First-principles data

HfSiO4 (space group I41/amd) | a Pourbaix diagram (r2SCAN, with tabulated energies of ions and oxides) | log₁₀ S (solubility S in mol kg⁻¹) at pH = 13, E = 1 V -4.8